{"formula": "AuCuIn2Bi4", "sg": "P3m1, #156", "case": "ε_biax = +1% in the (0001) plane, all other strains zero", "xc": "N12", "density of electronic states g(E) within roughly 0.2 eV on either side of the Fermi level [states/eV per atom]": 0.512}
{"formula": "MnS (manganese monosulfide)", "sg": "Cmc21, #36", "xc": "PET-OMat-S (machine-learned potential)", "remark": "doubtful", "mean atomic volume [Å3/atom]": 22.6, "experiment": "MnS (F-43m): volume = 21.95 Å³/atom (diffraction)"}
{"formula": "Sr3SnSe", "sg": "Pm-3m", "xc": "r2SCAN", "G_VRH [GPa]": 21.21, "Hill-averaged Young's modulus [GPa]": 51.94, "elastic modulus C11 [GPa]": 85.55, "elastic modulus C12 [GPa]": 4.37, "elastic modulus C44 [GPa]": 13.30}
{"formula": "ZrPtS4", "sg": "P2/m, #10", "case": "+1% uniaxial deformation along [001], cell otherwise fixed", "xc": "TPSSh", "computed bandgap [eV]": 1.31}
{"formula": "B2 strontium telluride", "case": "under 3 GPa pressure", "xc": "PBEsol", "mean atomic volume [Å3/atom]": 30.3}
{"formula": "PbSrPBr", "sg": "R3m, #160", "xc": "HSE06", "computed bandgap [eV]": 1.97}
{"formula": "LaAgIn4Ga2", "sg": "P4/mmm", "xc": "PBEsol", "mean atomic volume [Å3/atom]": 23.1}
{"formula": "Ta3Co7RuAl", "sg": "P3m1, #156", "xc": "LDA", "density of electronic states g(E) within roughly 0.4 eV on either side of the Fermi level [states/eV per atom]": 1.318, "spin polarization near EF [%]": -5.91, "max. atomic spin moment ms [Bohr magnetons]": 0.298}
{"formula": "Ti5In4Ga", "sg": "P4/mmm", "case": "+3% uniaxial strain along [110]", "xc": "r2SCAN", "lattice parameter a [Å]": 2.977, "length of lattice vector c [Å]": 20.86, "mass density [g/cm3]": 6.907, "nearest-neighbor distance averaged over all atoms [Å]": 2.903, "min. Ti–1NN distance [Å]": 2.745, "longest Ti–neighbour distance in the first coordination sphere [Å]": 3.068}
{"formula": "CsNaBr2", "sg": "P4/nmm", "case": "-0.75% biaxial strain in the (001) plane", "xc": "PBEsol", "mean atomic volume [Å3/atom]": 37.1}
{"formula": "Ti2Au3", "sg": "Cmcm, #63", "xc": "optB88-vdW", "remark": "doubtful: it includes the strain energy of another functional's geometry", "formation enthalpy [eV/atom]": -0.43}
{"formula": "InB3NP3", "sg": "Pm", "case": "at 6 GPa", "xc": "r2SCAN", "density of electronic states g(E) within roughly 0.2 eV on either side of the Fermi level [states/eV per atom]": 0.180}
{"formula": "CaMgCo2Si2", "sg": "P-3m1, #164", "xc": "PET-OMat-S (machine-learned potential)", "G_VRH [GPa]": 57.75, "Hill-averaged Young's modulus [GPa]": 140.9, "elastic modulus C11 [GPa]": 203.0, "elastic modulus C12 [GPa]": 54.34, "elastic modulus C13 [GPa]": 33.29, "elastic modulus C33 [GPa]": 129.7}
{"formula": "Co8Li3ZnGe4", "sg": "I4/mmm, #139", "xc": "PBEsol", "density of electronic states g(E) within roughly 0.4 eV on either side of the Fermi level [states/eV per atom]": 0.664, "G_VRH [GPa]": 85.59, "Hill-averaged Young's modulus [GPa]": 213.0, "elastic modulus C11 [GPa]": 248.0, "elastic modulus C12 [GPa]": 127.1, "elastic modulus C13 [GPa]": 84.34}
{"formula": "CsBrF2", "sg": "R-3m", "xc": "AM05", "remark": "doubtful", "direction-averaged hole mass mh (harmonic mean) [m₀]": 3.788}
{"formula": "Ti4InP3", "sg": "P63/mmc, #194", "xc": "r2SCAN", "mean atomic volume [Å3/atom]": 16.9}
{"formula": "Bi3SbSeTe5", "sg": "R3m", "case": "+1% biaxial strain in the (0001) plane", "xc": "GFN1-xTB (tight binding)", "mean atomic volume [Å3/atom]": 29.7}
{"formula": "RbMnBiCl6", "sg": "P312, #149", "xc": "HSE06", "max. atomic spin moment ms [Bohr magnetons]": 4.560}
{"formula": "CoSnNi6", "sg": "P4/mmm", "xc": "MACE-MPA-0 (machine-learned potential)", "elastic modulus C44 [GPa]": 111.1, "Hill-averaged Poisson ratio": 0.300, "isotropic aggregate VP [km/s]": 5.726, "isotropic aggregate VS [km/s]": 3.058, "θD from the mean sound velocity [K]": 445.3}
{"formula": "CO2 (carbon dioxide)", "sg": "Pbcn, #60", "xc": "HSE06+D3", "remark": "doubtful: two programs disagree under rVV10", "mean atomic volume [Å3/atom]": 15.6, "experiment": "CO2 (Pa-3): volume = 14.82 Å³/atom (150 K, diffraction)"}
{"formula": "CuPt-ordered Ga2PAs", "sg": "R3m", "case": "at 1.5 GPa", "xc": "r2SCAN", "remark": "without LO-TO splitting", "highest-frequency Γ mode without LO–TO splitting [1/cm]": 365}
{"formula": "Fr3CuAg2Bi2", "sg": "C2/m", "xc": "r2SCAN", "direction-averaged hole mass mh (harmonic mean) [m₀]": 0.617}
{"formula": "ZrNbSi", "sg": "P-62m, #189", "xc": "HSE06", "computed bandgap [eV]": 0.00}
{"formula": "Mg2AsP7", "sg": "P1, #1", "xc": "HSE06", "computed bandgap [eV]": 1.09}
{"formula": "KU2S6", "sg": "Immm", "xc": "LDA", "remark": "doubtful: the k-mesh, or the interpolation on it, may be too coarse", "net magnetization [μB per atom]": 0.39}
{"formula": "SrCo2Al9", "sg": "P6/mmm, #191", "xc": "PBEsol+SOC", "density of electronic states g(E) within roughly 0.4 eV on either side of the Fermi level [states/eV per atom]": 0.205}
{"formula": "YScTaNbO8", "sg": "P2, #3", "xc": "HSE06", "computed direct gap Eg,dir [eV]": 5.328}
{"formula": "GdZnAsO", "sg": "P4/nmm, #129", "xc": "HSE06", "computed bandgap [eV]": 1.77}
{"formula": "WTaSiGe3", "sg": "C2, #5", "xc": "MS0", "computed bandgap [eV]": 0.00}
{"formula": "Al2SeSCl2", "sg": "Pm", "xc": "HSE06+D3", "lattice parameter a [Å]": 6.409, "length of lattice vector b [Å]": 3.702, "length of lattice vector c [Å]": 6.407, "mass density [g/cm3]": 2.577, "nearest-neighbor distance averaged over all atoms [Å]": 2.171, "angle between the a and c axes of the conventional cell [deg]": 90.00}
{"formula": "U2RuGa8", "sg": "P4/mmm, #123", "case": "uniaxial strain ε = +1.6% along [001]", "xc": "PET-OMat-S (machine-learned potential)", "remark": "not the ground state", "strain-induced change in total energy [meV per atom]": 1.700, "uniaxial tensile stress (negative in compression) [GPa]": 1.801}
{"formula": "FePtPd3Ir3", "sg": "Pmm2, #25", "case": "moments aligned ↑↑↓", "xc": "r2SCAN", "density of electronic states g(E) within roughly 0.4 eV on either side of the Fermi level [states/eV per atom]": 0.983, "spin polarization near EF [%]": 1.26, "max. atomic spin moment ms [Bohr magnetons]": 3.484}